With r2SCAN, we obtain for tetragonal bilayer strontium ruthenate a volume of 13.2 Å³ per atom. In the lab, it shows a volume of 12.96 Å³/atom (diffraction).

With PBE, we obtain for Ga5AlP6 (space group P3m1) (-0.5% axial strain in the [1-100] direction) a volume of 20.8 Å³ per atom.

With LDA, we obtain for ordered Sn0.5Si0.125Ge0.375 (space group P3m1) a volume of 27.8 Å³ per atom.

Calculations on Ti5Al2C3 MAX phase with PBEsol yield a volume of 12.9 Å³ per atom.

Calculations on InSc2N3 (space group P-3m1) with PET-OMat-S (machine-learned potential) yield a volume of 12.0 Å³ per atom.

Calculations on LiLaO2 (space group C2/m) with SCAN yield a volume of 17.7 Å³ per atom.

Calculations on wurtzite gallium arsenide (space group P63mc) (+2% biaxial strain parallel to (10-10)) with PBEsol+D3 yield a volume of 23.5 Å³ per atom. When unstrained GaAs (F-43m) is measured, the volume is 22.59 Å³/atom (diffraction).

With PBEsol, we obtain for MgCd2ZnO4 (space group Cm) a volume of 13.9 Å³ per atom.